Crystal, Symmetry, Case, Theory, Remark, Volume [Å^3/atom], lab value
cubic NbRhCu4, F-43m, at 6 GPa, PET-MAD-S 1.6 (machine-learned potential), -, 12, -
orthorhombic niobium disilicide (NbSi2), Cmcm, -, LDA, -, 15, NbSi2 (P6222): volume 14.60 Å³/atom (diffraction)
Cr3Si-type Nb3Rh, -, -0.75% biaxial strain in the (001) plane, AM05, -, 17, unstrained Nb3Rh (Pm-3n): volume 16.73 Å³/atom (diffraction)
rhombohedral PbHg3S2Te2, R3m, -, HISS, -, 32, -
cubic NbIrCuAl, F-43m, -, LDA, -, 14, -
trigonal Pt2AgGa2, P-3m1, -, HSE06, -, 17, -
triclinic Li2ScTlS2Se2, P1, -2.25% uniaxial strain along [010], r²SCAN, -, 25, -
tetragonal Ta8CoSi3, P422, -, r²SCAN, -, 16, -
Mg3NiO4, Pm-3m, +3% uniaxial strain along [110], r2SCAN+rVV10, -, 9, -
hexagonal YHBr2, P63/mmc, -1.2% biaxial strain in the (0001) plane, r2SCAN+D3(BJ), -, 22, -
cubic beryllium telluride (BeTe), F-43m, -, PET-OMAD-S (machine-learned potential), -, 22, -
delafossite ScCuO2, R-3m, +1.5% biaxial strain in the (11-20) plane, MACE-MPA-0 (machine-learned potential), -, 13, unstrained ScCuO2 (R-3m): volume 12.75 Å³/atom (diffraction)
orthorhombic BeZn4S4Se, Imm2, -, PET-OMat-S (machine-learned potential), -, 20, -
monoclinic ordered Sc0.5In0.25Al0.25N, Pm, -, PBEsol, -, 13, -
orthorhombic ordered Hf0.25Zr0.25Ti0.5TaGe, Amm2, -, PET-OMat-S (machine-learned potential), -, 18, -
tetragonal ordered HgSn0.5Si0.5As2, I-42m, -, TM, -, 26, -
orthorhombic lutetium monosilicide (LuSi), Cmcm, -, HISS, -, 20, -
tetragonal SrLa2O2F4, I4/mmm, -, PBEsol, -, 15, -
trigonal PbGe2Si5, P3m1, -, vdW-DF-cx, -, 23, -
cubic LiZrRuSb, F-43m, -, HSE06, -, 16, -
Mg2ZnCdPt2O8, Imm2, -1% uniaxial strain along [010], PBEsol, -, 12, -
monoclinic Ca2ZnO2Br2, C2/m, -, OFR2, -, 19, -
rhombohedral TiSnPtS6, R3, -, SevenNet-0+D3(BJ) (machine-learned potential), doubtful: it relaxed to a cell whose proportions differ from the given one's by over 8%, 19, -
hexagonal HfZrGeN, P-6m2, -, PBEsol, -, 15, -